DFT results

Compound	Space group	Theory	Remark	Result	experiment
Hg2Mn2SF6	Fd-3m	r2SCAN+U	has imaginary modes; may be too low, without LO-TO splitting	highest phonon frequency 448 cm-1	-
Ba1 Be4 Li2 O6	No. 130	DFT (r2SCAN)	-	highest phonon frequency 999 cm-1; highest longitudinal phonon frequency at gamma 999 cm-1; mean phonon frequency 493 cm-1; Debye temperature of the mean phonon frequency 946 K; widest phonon gap 6 cm-1; zero point energy 91.7 meV/atom	-
B2 H8 K1 Rb1	No. 166	DFT (r2SCAN)	-	highest phonon frequency 2398 cm-1; highest longitudinal phonon frequency at gamma 2398 cm-1; mean phonon frequency 958 cm-1; Debye temperature of the mean phonon frequency 1839 K; widest phonon gap 1087 cm-1; zero point energy 178.3 meV/atom	-
LiOH	P4/nmm	r2SCAN+rVV10	-	highest phonon frequency 3840 cm-1; highest longitudinal phonon frequency at gamma 3840 cm-1; mean phonon frequency 792 cm-1; Debye temperature of the mean phonon frequency 1519 K; widest phonon gap 3028 cm-1; zero point energy 147.2 meV/atom	-
Cu2 Mo1 O12 Sr4 W1	No. 83	DFT (r2SCAN)	-	highest phonon frequency 839 cm-1; mean phonon frequency 311 cm-1; Debye temperature of the mean phonon frequency 597 K; widest phonon gap 44 cm-1; zero point energy 57.8 meV/atom; isochoric specific heat at 298 K 0.423 J/(g K)	-
Ni1 Sc6 Te2	No. 189	DFT (r2SCAN)	-	highest phonon frequency 257 cm-1; mean phonon frequency 154 cm-1; Debye temperature of the mean phonon frequency 295 K; widest phonon gap 11 cm-1; zero point energy 28.6 meV/atom; isochoric specific heat at 298 K 0.366 J/(g K)	-
In1 O9 V3	No. 15	DFT (r2SCAN)	-	highest phonon frequency 1044 cm-1; highest longitudinal phonon frequency at gamma 1044 cm-1	-
Ti1 W1	No. 38	DFT (r2SCAN)	-	highest phonon frequency 297 cm-1; mean phonon frequency 175 cm-1; Debye temperature of the mean phonon frequency 336 K; widest phonon gap 0 cm-1; zero point energy 32.5 meV/atom; isochoric specific heat at 298 K 0.202 J/(g K)	-
ZrSe2S	P21/m	r2SCAN+rVV10	-	highest phonon frequency 433 cm-1; highest longitudinal phonon frequency at gamma 420 cm-1; mean phonon frequency 184 cm-1; Debye temperature of the mean phonon frequency 353 K; widest phonon gap 129 cm-1; zero point energy 34.2 meV/atom	-
As1 Ca2 Sb1 Zn1	No. 11	r2SCAN+rVV10	-	highest phonon frequency 289 cm-1; highest longitudinal phonon frequency at gamma 289 cm-1; mean phonon frequency 141 cm-1; Debye temperature of the mean phonon frequency 271 K; widest phonon gap 30 cm-1; zero point energy 26.2 meV/atom	-
CrSbS₃ (chromium antimony trisulfide)	No. 62	r2SCAN+rVV10	-	highest phonon frequency 364 cm-1; highest longitudinal phonon frequency at gamma 362 cm-1; mean phonon frequency 220 cm-1; Debye temperature of the mean phonon frequency 422 K; widest phonon gap 0 cm-1; zero point energy 40.9 meV/atom	-
Al1 In1 Te3	No. 9	r2SCAN+rVV10	-	highest phonon frequency 363 cm-1; highest longitudinal phonon frequency at gamma 362 cm-1; mean phonon frequency 138 cm-1; Debye temperature of the mean phonon frequency 264 K; widest phonon gap 64 cm-1; zero point energy 25.6 meV/atom	-
K2S2O5	P21/m	DFT (r2SCAN)	-	highest phonon frequency 1212 cm-1; highest longitudinal phonon frequency at gamma 1212 cm-1; mean phonon frequency 384 cm-1; Debye temperature of the mean phonon frequency 737 K; widest phonon gap 322 cm-1; zero point energy 71.5 meV/atom	-
Cd1 O3 V1	No. 62	r2SCAN+U	-	highest phonon frequency 947 cm-1; highest longitudinal phonon frequency at gamma 946 cm-1; mean phonon frequency 353 cm-1; Debye temperature of the mean phonon frequency 677 K; widest phonon gap 145 cm-1; zero point energy 65.7 meV/atom	-
MnPt2	I41/amd	DFT (r2SCAN)	-	highest phonon frequency 227 cm-1; mean phonon frequency 143 cm-1; Debye temperature of the mean phonon frequency 275 K; widest phonon gap 0 cm-1; zero point energy 26.7 meV/atom; isochoric specific heat at 298 K 0.161 J/(g K)	-
B2 Fe1 Ge1 O6	No. 2	r2SCAN+U	-	highest phonon frequency 1404 cm-1; highest longitudinal phonon frequency at gamma 1404 cm-1; mean phonon frequency 559 cm-1; Debye temperature of the mean phonon frequency 1072 K; widest phonon gap 260 cm-1; zero point energy 103.9 meV/atom	-
Co1 O6 Sb1 Zr1	No. 102	r2SCAN+U	-	highest phonon frequency 796 cm-1; mean phonon frequency 372 cm-1; Debye temperature of the mean phonon frequency 714 K; widest phonon gap 0 cm-1; zero point energy 69.2 meV/atom; isochoric specific heat at 298 K 0.459 J/(g K)	-
Ba3 Cu2 Er2 O10 Pt1	No. 12	DFT (r2SCAN)	-	highest phonon frequency 654 cm-1; highest longitudinal phonon frequency at gamma 641 cm-1; mean phonon frequency 287 cm-1; Debye temperature of the mean phonon frequency 550 K; widest phonon gap 0 cm-1; zero point energy 53.3 meV/atom	-
Ag1 Cu1 Fe2 O4	No. 187	r2SCAN+U	-	highest phonon frequency 710 cm-1; mean phonon frequency 317 cm-1; Debye temperature of the mean phonon frequency 608 K; widest phonon gap 11 cm-1; zero point energy 58.9 meV/atom; isochoric specific heat at 298 K 0.460 J/(g K)	-
Co1 Ge1 Mn1 Ti1	No. 216	DFT (r2SCAN)	-	highest phonon frequency 379 cm-1; highest longitudinal phonon frequency at gamma 371 cm-1; mean phonon frequency 241 cm-1; Debye temperature of the mean phonon frequency 463 K; widest phonon gap 0 cm-1; zero point energy 44.9 meV/atom	-
Ga2 Ge1 O5	No. 58	DFT (r2SCAN)	-	highest phonon frequency 948 cm-1; mean phonon frequency 406 cm-1; Debye temperature of the mean phonon frequency 778 K; widest phonon gap 69 cm-1; zero point energy 75.5 meV/atom; isochoric specific heat at 298 K 0.491 J/(g K)	-
anatase hafnia	No. 141	DFT (r2SCAN)	-	highest phonon frequency 807 cm-1; highest longitudinal phonon frequency at gamma 772 cm-1; mean phonon frequency 356 cm-1; Debye temperature of the mean phonon frequency 684 K; widest phonon gap 0 cm-1; zero point energy 66.3 meV/atom	HfO2 (P21/c): Debye temperature 484 K (polycrystal, from elastic constants, from sonic-resonance elastic moduli)
B2 Co1 W2	No. 71	DFT (r2SCAN)	-	highest phonon frequency 698 cm-1; mean phonon frequency 343 cm-1; Debye temperature of the mean phonon frequency 658 K; widest phonon gap 175 cm-1; zero point energy 63.8 meV/atom; isochoric specific heat at 298 K 0.216 J/(g K)	-
low-temperature monoclinic barium bismuthate	No. 14	DFT (r2SCAN)	-	highest phonon frequency 570 cm-1; mean phonon frequency 224 cm-1; Debye temperature of the mean phonon frequency 430 K; widest phonon gap 0 cm-1; zero point energy 41.7 meV/atom; isochoric specific heat at 298 K 0.279 J/(g K)	-
VFeRuAl	F-43m	DFT (r2SCAN)	may be too low, without LO-TO splitting	highest phonon frequency 430 cm-1	-
Lu1 Se2 Tl1	No. 166	r2SCAN+rVV10	-	highest phonon frequency 201 cm-1; highest longitudinal phonon frequency at gamma 201 cm-1; mean phonon frequency 103 cm-1; Debye temperature of the mean phonon frequency 198 K; widest phonon gap 9 cm-1; zero point energy 19.2 meV/atom	-
Ge1 O8 Si3	No. 154	DFT (r2SCAN)	-	highest phonon frequency 1202 cm-1; highest longitudinal phonon frequency at gamma 1202 cm-1; mean phonon frequency 532 cm-1; Debye temperature of the mean phonon frequency 1021 K; widest phonon gap 159 cm-1; zero point energy 98.9 meV/atom	-
K1 Na1 S1	No. 62	DFT (r2SCAN)	-	highest phonon frequency 278 cm-1; highest longitudinal phonon frequency at gamma 278 cm-1; mean phonon frequency 151 cm-1; Debye temperature of the mean phonon frequency 289 K; widest phonon gap 0 cm-1; zero point energy 28.1 meV/atom	-
FeAuF6	R-3	r2SCAN+U	-	highest phonon frequency 584 cm-1; highest longitudinal phonon frequency at gamma 578 cm-1; mean phonon frequency 265 cm-1; Debye temperature of the mean phonon frequency 508 K; widest phonon gap 41 cm-1; zero point energy 49.3 meV/atom	-
CaNb3O8	Cm	DFT (r2SCAN)	may be too low, without LO-TO splitting	highest phonon frequency 937 cm-1	-
Ag1 Ga1 La2 S5	No. 36	DFT (r2SCAN)	-	highest phonon frequency 375 cm-1; mean phonon frequency 174 cm-1; Debye temperature of the mean phonon frequency 333 K; widest phonon gap 0 cm-1; zero point energy 32.3 meV/atom; isochoric specific heat at 298 K 0.339 J/(g K)	-
antarcticite (CaCl₂·6H₂O)	-	r2SCAN+rVV10	-	highest phonon frequency 3669 cm-1; highest longitudinal phonon frequency at gamma 3669 cm-1; mean phonon frequency 1075 cm-1; Debye temperature of the mean phonon frequency 2063 K; widest phonon gap 1839 cm-1; zero point energy 200.0 meV/atom	-